First-principles data

Formula	Space group	Case	experiment	Method	Remark	Result
ordered In<sub>0.8</sub>Al<sub>0.2</sub>P	I-4	light: lamp, lifetime: 1, gap: HSE06, bands: semilocal	In0.8Al0.2P (P63mc): band gap 1.8 eV (nanostructure, 300 K, broad cathodoluminescence peak assigned to the shell)	HSE06, with r²SCAN's spin-orbit correction	-	calculated band gap in the cell 1.84 eV
delafossite CuGaO<sub>2</sub>	-	-	CuGaO2 (Pna21): band gap 1.47 eV (powder, diffuse reflectance absorption edge)	HSE06 hybrid DFT	-	calculated least direct gap 3.88 eV
CaLu<sub>2</sub>(NO<sub>3</sub>)<sub>8</sub>	I-4	(123) face	-	r2SCAN meta-GGA	perhaps lowered by a distortion	surface energy 0.1 J/m²
Zr<sub>2</sub>WSe<sub>7</sub>	Pm	-	-	r²SCAN+rVV10	-	volume 22 Å³ per atom